SnB4O7 in Pmn21 by HSE -> calculated least direct gap 5.42 eV, density 4.45 g/cm³, energy above competing phases 10 meV/atom [experimental value: density = 4.44 g/cm³ (β, calculated from X-ray cell)]
zirconium tantalum carbide Zr₃TaC₄ in Pm3̄m, (100) slab by the study of adsorption in HSE06 (starting from r2SCAN's structures) -> adsorption energy of H by HSE06 -0.46 eV
ordered ZnSe₀.₈₇₅S₀.₁₂₅ in F4̄3m, Bi on the S site by the study of a defect (r2SCAN, against HSE06's band edges) -> defect's formation energy in mid-gap, under the growth that favours it 1.51 eV, defect's formation energy in mid-gap on its cheapest site, under the growth that favours it 1.51 eV
Mn₂Co₃Al intermetallic in P3̄m1, (0001) slab by r²SCAN -> surface energy 2.74 J/m²
Pd₄Te₃I₄ in P1̄ by HSE06+D3 -> volume 28.4 Å³ per atom
copper manganese vanadium oxide Cu₈MnV₇O₃₂ in Cm by r2SCAN+U+rVV10 -> density 4.66 g/cm³, energy above competing phases 156 meV/atom
B2 PdAl by GGA-PBEsol -> calculated band gap 0.00 eV
YMgAl intermetallic in P6̄2m by r²SCAN -> volume 23.7 Å³ per atom
Ta₃Os₂ intermetallic in Cmm2 by r²SCAN -> density 18.70 g/cm³, energy above competing phases 16 meV/atom, cohesive energy 8.39 eV/atom, states at Fermi level 0.63 per eV per atom
Sr2Sn in Pnma by HSE06+D3 -> calculated least direct gap 0.27 eV, calculated band gap with spin-orbit coupling 0.25 eV, density 4.59 g/cm³, energy above competing phases -71 meV/atom [experimental value: density = 4.29 g/cm³ (NiSiTi type, X-ray diffraction)]
pyrophanite (MnTiO₃) in R3̄ by r²SCAN -> density 4.66 g/cm³, energy above competing phases -34 meV/atom, cohesive energy 6.11 eV/atom [experimental value: density = 4.54 g/cm³ (pyrophanite, specific gravity of mineral)]
ZnGaAsS in R3m, Cr on the Ga site by the study of a defect (r2SCAN, against HSE06's band edges) -> defect's formation energy in mid-gap, under the growth that favours it 1.08 eV
Y6Al3O in Cmc21 by r²SCAN -> density 4.09 g/cm³, energy above competing phases 87 meV/atom, cohesive energy 4.69 eV/atom, states at Fermi level 0.68 per eV per atom
Zn₃P₂S₈ in P4̄n2, element: S by r2SCAN, initial state alone -> mean initial-state estimate of the S 2p3/2 binding energy 160.52 eV, range of the initial-state estimates of S 2p3/2 over the sites 0.53 eV
lead magnesium mercury oxide PbMg₈Hg₇O₁₆ in C2/m by B3LYP -> volume 14.1 Å³ per atom
FeCo8 in I4/mmm by r2SCAN+rVV10 -> shear modulus 86 GPa, Young's modulus 227 GPa
copper palladium selenide Cu₂Pd₃Se₄ in P2₁/c by r2SCAN+rVV10 -> net magnetic moment 0.00 μB per atom
zinc-blende GaAs in F-43m, interstitial In by a hydrogen-like model (on r2SCAN's band mass) (remark: a hydrogen-like estimate) -> defect's donor level by DD-RSH-CAM, below the conduction-band bottom 0.01 eV
AlPO₄ in P2₁ by DFT-LDA -> formation energy -2.94 eV per atom [experimental value: AlPO4 (phase not stated): formation enthalpy = -1733.8 kJ/mol, or -2.9949 eV/atom (single crystal, 298 K)]
Ag₂CuSbS₄ in I4̄2m by r2SCAN+rVV10 -> density 4.99 g/cm³, energy above competing phases 48 meV/atom, cohesive energy 3.38 eV/atom
strontium gallium oxide Sr₃Ga₂O₆ in I4/mmm, (001) slab by r2SCAN+rVV10 -> ionization potential 4.31 eV
thortveitite-type In₂Si₂O₇ by py-sc-fermi, on r2SCAN's energies with HSE06's band edges -> log10 of the free electrons per cm³ at 300 K 17.2, Fermi level at 300 K, below the conduction-band bottom 0.09 eV, log10 of the dissolved donor atoms per cm³ 17.5
titanium zinc nitride Ti₄ZnN₂ in Cmcm, (130) slab by r²SCAN (remark: on (130), with the saddle 0.56 eV below the gas) -> barrier to splitting gaseous NH3 in r2SCAN 0.00 eV
copper indium gallium telluride Cu₂InGaTe₄ in I4̄ by HSE -> calculated band gap 1.22 eV [experimental value: Cu2InGaTe4 (alloy, I-42d): band gap = 1.27 eV (film, optical absorption)]